1. SnSi₂Ge₃ (space group Imm2, #44): DFT (PBEsol) formation energy 0.05 eV/atom
2. SnCdO2 (space group Cm): rev-vdW-DF2 mean Cd-site bond distance (CN = 2) 2.239 angstrom
3. MnOTe (space group Imm2): MACE-MPA-0 (machine-learned potential) (remark: doubtful) volume per atom 24.1 Å^3/atom
4. TaNb₄N₅ (space group R-3m, #166), P = 8 GPa: DFT (PBEsol) density of states within about 0.2 eV of the Fermi energy 0.442 states/eV per atom
5. MgCaCl₄, free-standing 2D crystal: DFT (PBE) E_vac − E_CBM 2.70 eV
6. Na₃Ag₃O₂I₂ (space group P-4m2, #115): DFT (PBEsol) unit-cell edge length a 4.635 angstrom, c 8.991 angstrom, density 5.831 g/cc, mean NN distance 2.452 angstrom, smallest first-neighbour distance of silver 2.193 angstrom, maximum first-shell bond length around silver 2.323 angstrom
7. Mo₄S₆TeSe, free-standing 2D crystal, under an in-plane biaxial strain of +3%: DFT (PBEsol) (remark: doubtful) E_vac − E_CBM 4.81 eV
8. LaZn₂ (space group P6/mmm, #191), under +2.25% shear between [1-100] and [0001]: PET-OMat-S (machine-learned potential) lowest zone-centre optic mode frequency (negative when imaginary) 106.7 cm-1
9. vacancy-ordered double perovskite Cs₂TeCl₆: PET-MAD-S 1.6 (machine-learned potential) volume per atom 32.6 Å^3/atom [observed: volume = 31.69 Å³/atom (diffraction)]
10. tetragonal PbTiO₃, under biaxial strain of -2% in the (110) plane: PET-OMat-S (machine-learned potential) (remark: doubtful: it relaxed to a cell whose proportions differ from the given one's by over 8%) total energy per atom referenced to zero strain 5.752 meV atom⁻¹, mean biaxial stress (tension positive) -3.440 GPa
11. KAlTe₂ (space group I4/mcm, #140), under biaxial strain of -2% in the (001) plane: BLYP+D3 total energy per atom referenced to zero strain 4.443 meV atom⁻¹, mean biaxial stress (tension positive) -1.115 GPa
12. NiSi₂ (space group Fm-3m, #225): DFT (PBE) formation energy -0.35 eV/atom [observed: formation enthalpy = -87.7 kJ/mol (thermochemical value of Oelsen and Samson-Himmelstjerna)]
13. AlCu (space group P-6m2, #187), under uniaxial strain of -1% in the [1-100] direction: DFT (PBEsol) mean transverse normal strain 0.393 %
14. Mg4SSeTe2 (space group Pm), Pm order with 62% unlike pairs: PET-OMAD-S (machine-learned potential) volume per atom 28.5 Å^3/atom
15. Cu₂PbPAs (space group P4mm, #99), P = 8 GPa: DFT-LDA density of states within about 0.2 eV of the Fermi energy 0.324 states/eV per atom
16. CsRbFCl (space group P4mm), +1.5% uniaxial strain along [110]: PBE+D3(BJ) calculated Eg^dir 4.787 eV